Crystal  Symmetry  Method  Result  observed
orthorhombic ordered Sn0.2Ge0.1Si0.7  Imm2, orthorhombic  PBEsol  Debye temperature derived from elastic moduli 414.9 K  -
NaCl-type SnSe  -  optPBE-vdW  V/N 28.4 Å³ per atom  volume 27.27 Å³/atom (diffraction)
Mg3VRh4  R-3m  r2SCAN  intrinsic resistivity at 300 K 17.6 uOhm cm  -
BaCu2TiO3Se  P1  r²SCAN+D3(BJ)-ATM  theoretical lowest direct band-gap energy E_dir 1.984 eV  -